{"compound": "In₂AlAsSe₃", "space_group": "#8", "method": "r2SCAN+rVV10", "net magnetic moment [μB per atom]": 0.00}
{"compound": "CaBi₂", "space_group": "#63", "method": "r2SCAN+rVV10", "lowest plasma frequency of any direction [eV]": 1.84, "highest plasma frequency of any direction [eV]": 5.97, "plasma frequency along a [eV]": 5.87, "plasma frequency along b [eV]": 1.84, "plasma frequency along c [eV]": 5.97, "root-mean-square Fermi velocity [10⁵ m/s]": 9.76}
{"compound": "Sc₃GeN₂", "space_group": "#164", "method": "DFT-r2SCAN", "volume [Å³ per atom]": 14.0}
{"compound": "MgB4", "space_group": "Pnma", "system": "(100) surface", "method": "DFT (LDA)", "surface energy [J/m²]": 2.20}
{"compound": "SrIr4B4", "space_group": "P42/n", "method": "r2SCAN, with independent particles", "film's extinction coefficient k at 248 nm": 2.03, "film's refractive index n at 248 nm": 2.20}
{"compound": "NaFe2Mo3O12", "space_group": "P-1", "method": "r2SCAN+U", "remark": "without LO-TO splitting", "highest zone-center phonon frequency [cm⁻¹]": 965}
{"compound": "Ca₂La₂MgTi₃O₁₂", "space_group": "#2", "method": "r2SCAN+rVV10", "volume [Å³ per atom]": 11.7}
{"compound": "Si₂BP", "space_group": "#122", "method": "DD-r2SCANH", "theoretical band gap [eV]": 0.99}
{"compound": "Cr3GaC2", "space_group": "P63/mmc", "method": "DFT-r2SCAN", "shear modulus [GPa]": 66, "Young's modulus [GPa]": 172}
{"compound": "Sr6In2N", "space_group": "P-1", "method": "DFT-r2SCAN", "bulk modulus [GPa]": 25}
{"compound": "DySiO", "space_group": "R-3m", "system": "(0001) surface", "method": "r2SCAN+rVV10", "surface energy [J/m²]": 1.22}
{"compound": "AgZn₂AlS₄", "space_group": "#121", "system": "start: r²SCAN, carriers: electrons", "method": "G₀W₀@r2SCAN, with spin-orbit coupling where it matters, averaged at 300 K, over all directions", "mean electron mass by G0W0 [mₑ]": 0.21}
{"compound": "spinel HgIn₂S₄", "method": "HSE06 with spin-orbit coupling where it matters, at 300 K", "density-of-states mass of the electrons in HSE06 [mₑ]": 0.10}
{"compound": "SrBi3Fe3TiO12", "space_group": "R3", "method": "r2SCAN+U, at 300 K with vibrations", "volume at 300 K with vibrations by r2SCAN+U [Å³ per atom]": 12.56}
{"compound": "SnV₃O₉", "space_group": "#9", "system": "element: V", "method": "PBEsol+U+V (U and V by linear response)", "largest moment of an atom by PBEsol+U+V [μB]": 0.68}
{"compound": "(111)-oriented BaCu₂Sb₂ surface", "space_group": "#129", "method": "DFT-r2SCAN", "surface energy [J/m²]": 0.59}
{"compound": "(001)-oriented Ruddlesden–Popper Sr₃Ti₂O₇ surface", "method": "r2SCAN+U", "surface energy [J/m²]": 0.74}
{"compound": "tetragonal double perovskite Sr₂ZnWO₆", "method": "DFT-r2SCAN", "lattice thermal conductivity in its best direction at 300 K by the Boltzmann equation in r2SCAN [W/(m K)]": 1.95}
{"compound": "InSbTe₄", "space_group": "#12", "method": "vdW-DF-cx", "density [g/cm³]": 5.90, "states at Fermi level [per eV per atom]": 0.44}
{"compound": "Hf₂InC MAX phase", "method": "r2SCAN+rVV10", "formation energy [eV per atom]": -0.84}
{"compound": "(211)-oriented chalcopyrite LiAlTe₂ surface", "method": "r2SCAN+rVV10", "surface energy [J/m²]": 0.58}
{"compound": "CuIn₂AsTe₂", "space_group": "#119", "system": "temperature: 300, mass of: Cu, mass: 107.9", "method": "Boltzmann equation in the hybrid HSE06, with Cu's mass set to 107.9", "share of the lattice thermal conductivity that is tunnelling between modes at 300 K by the Boltzmann equation in HSE06, with one element's mass changed [%]": 1.24, "share of the heat-carrying phonons' scattering that is by four-phonon collisions at 300 K by the Boltzmann equation in HSE06, with one element's mass changed [%]": 14.0, "free path beyond which half of the heat is carried at 300 K by the Boltzmann equation in HSE06, with one element's mass changed [nm]": 213.1, "lattice thermal conductivity along a at 300 K by the Boltzmann equation in HSE06, with one element's mass changed [W/(m K)]": 7.03, "lattice thermal conductivity along b at 300 K by the Boltzmann equation in HSE06, with one element's mass changed [W/(m K)]": 7.03, "lattice thermal conductivity along c at 300 K by the Boltzmann equation in HSE06, with one element's mass changed [W/(m K)]": 4.71}
{"compound": "Li₄FeSbO₆", "space_group": "#5", "method": "r2SCAN+U", "density [g/cm³]": 4.48, "energy above competing phases [meV/atom]": -9}
{"compound": "Zn₂NCl", "space_group": "#33", "observed": "band gap = 3.21 eV", "method": "an optimally tuned hybrid with spin-orbit coupling", "theoretical band gap [eV]": 4.13}